Al6N5P (P3m1, no. 156), (0001)-plane biaxial strain: -2% | DFT-PBEsol (remark: doubtful) | strain energy E_s 8.923 meV per atom
NbReS4 (P-6m2, no. 187), at 1.5 gigapascals | rev-vdW-DF2 | average DOS within approximately ±0.2 eV of the Fermi level 0.760 states/eV per atom
Y4PO4I (C2/m, no. 12) | DFT (r2SCAN) | ρ 5.223 g/cc | average nearest-neighbor distance 2.398 angstrom | cell length a 12.65 angstrom | b 3.856 angstrom | lattice parameter c 7.812 angstrom | β (conventional cell) 105.4 degrees
Ta2W2C3N (Fmm2, no. 42), (001)-plane biaxial strain: -1.5% | DFT-PBE | volume per atom 10.7 Å³/atom
chalcopyrite CuInSe2 (I-42d, no. 122), +4.5% uniaxial strain parallel to [110] | DFT-PBE | cell length a 6.008 angstrom | lattice parameter c 11.46 angstrom | ρ 5.407 g/cc | average nearest-neighbor distance 2.503 angstrom | min. Cu–1NN distance 2.454 angstrom | longest Cu–neighbour distance in the first coordination sphere 2.480 angstrom [measured: unstrained CuInSe2 (I-42d): density = 5.65 g/cm³ (298 K); unstrained CuInSe2 (chalcopyrite, I-42d): a = 5.781, c = 11.61 Å]
alpha-quartz SiO2 (P3221, no. 154), (0001) plane strained biaxially by +3.6%, remaining dimensions unchanged | DFT-PBE (remark: doubtful) | hole effective mass m_h* harmonically averaged over directions 2.822 m_e
BiCl3, 2D sheet, under an in-plane biaxial strain of +2.4% | PBEsol+D3 | electron affinity (EA) 4.38 eV
Li3Bi (P63/mmc) | DFT-PBE | theoretical bandgap 0.42 eV [measured: Li3Bi (Fm-3m): band gap = 0.7 eV (thermal gap)]
GaAlO3 (R3c, no. 161), (0001) plane strained biaxially by +2.4%, remaining dimensions unchanged | PET-OMat-S (machine-learned potential) | strain energy E_s 17.59 meV per atom | mean in-plane normal stress in the tension-positive convention 11.89 GPa
zinc-blende SnGe | revPBE (remark: doubtful) | average DOS within approximately ±0.2 eV of the Fermi level 0.057 states/eV per atom
BiCuSeO (P4/nmm, no. 129), at 16 gigapascals | PET-OMat-S+D3(BJ) (machine-learned potential) | wavenumber of the lowest-lying optical phonon at the Brillouin zone centre (negative if imaginary) 81.77 cm^-1
PbFCl-type ZrOS | GW (G0W0@PBE) | theoretical smallest direct gap 1.796 eV
1T-TiSe2 | vdW-DF-C09 | volume per atom 21.0 Å³/atom [measured: volume = 21.80 Å³/atom (diffraction)]
SnZnSe2 (R3m, no. 160) | rev-vdW-DF2 (remark: doubtful) | m_e* 0.37 m_e
zinc-blende GaN (F-43m, no. 216), +1.5% strain along the [111] axis, no transverse cell relaxation | Stillinger-Weber (force field) (remark: without LO-TO splitting) | maximum zone-center phonon frequency (no LO-TO splitting) 856 cm^-1 [measured: unstrained GaN (F-43m): highest zone-centre phonon = 552 cm⁻¹]
Pb3HfZr2O9 (P3m1, no. 156) | r2SCAN+rVV10 (remark: doubtful: it includes the strain energy of another functional's geometry) | formation enthalpy -2.87 eV per atom
PbSnSe2 (R-3m, no. 166), +3.6% uniaxial strain parallel to [11-20] | DFT-PBEsol | volume per atom 28.1 Å³/atom
brannerite-type ThTi2O6, +3% strain along the [001] axis, no transverse cell relaxation | HSE03 | theoretical bandgap 4.38 eV
AlBN2 (Cm, no. 8), (001)-plane biaxial strain: +0.5% | DFT-PBE | theoretical smallest direct gap 2.781 eV
CrMnV2O8 (C2/m, no. 12), (001)-plane biaxial strain: +1% | SCAN | net magnetic moment μ 0.58 Bohr magnetons per atom
Pt2MnGa (Fm-3m, no. 225), cell parameters taken from Ni2MnGa | DFT (r2SCAN) | average DOS within approximately ±0.2 eV of the Fermi level 0.423 states/eV per atom | mean magnitude of the group velocity on the Fermi surface 6.918 10⁵ m/s | degree of spin polarisation around E_F -21.67 % | largest single-site spin moment (m_max) 3.702 μ_B
spinel Si3N4 | DFT-PBEsol | volume per atom 8.3 Å³/atom [measured: Si3N4 (P63/m): volume = 10.40 Å³/atom (295 K, diffraction)]
Ti2NbRu3 (P4/mmm) | MACE-MPA-0 (machine-learned potential) | formation enthalpy -0.58 eV per atom
TiSiC2 (P3m1) | DFT-PBE (remark: doubtful) | hole effective mass m_h* harmonically averaged over directions 0.781 m_e